DFT results

Li₂BaSnSe₄ (I4̄2m) by DFT-r2SCAN -> calculated smallest direct band-gap energy Eg,dir 2.10 eV [experimental value: band gap = 2.18 eV (powder)]
niobium oxydibromide (NbOBr₂) (C2) by optB86b-vdW -> calculated Eg 0.78 eV
PdPtGa (Pnma) by DFT-r2SCAN -> heat of formation -0.64 eV atom⁻¹
HfAs₂Se₂ (R3̄m) by r2SCAN+D4 -> magnetic moment 0.00 Bohr magnetons per atom
Rb₂SrH₂F₂ (I4/mmm) by r2SCAN+rVV10 -> highest zone-centre vibrational wavenumber excluding the longitudinal-optical (LO) shift 1006 1/cm, strongest IR peak wavenumber 263 1/cm, strongest IR peak intensity normalized to the sum of all IR intensities 58 %, integrated molar absorption coefficient of the strongest IR line 3628 km/mol per formula unit, volume-normalized sum of all IR mode intensities 38.57 km/mol per Å³
KCuO (Cmcm) by DFT-r2SCAN -> electron density-of-states effective mass 1.858 m₀, lightest principal electron mass 1.019 m₀, m*e along the heaviest axis 1.313 m₀, vertical energy gap from the conduction band edge to the next band up 1.12 eV, density of states effective mass of holes mdh 8.498 m₀, smallest principal effective mass of holes 0.301 m₀
Tl₂SnF₆ (P3̄m1) by DFT-r2SCAN -> magnetic moment 0.00 Bohr magnetons per atom
KBaLaTi₃O₉ (Cm) by DFT-r2SCAN -> magnetic moment 0.00 Bohr magnetons per atom